DFT results

At the PBE0 level, Ga$_{2}$AlSb$_{3}$ [Imm2] shows a computed electronic band gap of 1.60 eV. According to WC, In$_{2}$GaSb$_{3}$ [P3m1] (+3% isotropic strain within the (10$\bar{1}$0) plane) has a N(E) within ~0.2 eV of E$_{F}$ of 0.038 states/eV per atom. At the DFT-r2SCAN level, BaSrZr$_{2}$O$_{6}$ [P4/mmm] (+3.6% isotropic strain within the (001) plane) shows a perpendicular strain ε$_{⊥}$ along the (001) normal of -1.575 %. According to DFT-PBEsol, rock-salt carborundum has a N(E) within ~0.2 eV of E$_{F}$ of 0.140 states/eV per atom and a total energy with respect to the P63mc structure (form 1) of 657.3 meV/atom. At the PET-OMat-S (machine-learned potential) level, cesium hexaiodostannate(IV) double perovskite (-1.5% uniaxial deformation along [111]) shows an average volume per atom of 48.5 A^3/atom. Experimentally, unstrained Cs2SnI6 (Fm-3m) has a volume of 43.67 Å³/atom (293 K, diffraction). According to DFT-HSE06, an atomically thin sheet of Sc$_{2}$SeTe$_{2}$ (uniaxial strain ε$_{yy}$ = +1.2%, y in-plane and ⊥ shortest lattice vector) has a computed electronic band gap of 1.32 eV. According to PBE0, B3 aluminium phosphide has a computed min. direct gap of 4.921 eV. In experiments on AlP (F-43m), the smallest direct gap is 3.58 eV (zincblende, 300 K). According to PET-OMAD-S (machine-learned potential), SnGe$_{2}$Si$_{3}$N$_{8}$ [Pm] (+2.4% isotropic strain within the (001) plane) has an average volume per atom of 12.3 A^3/atom.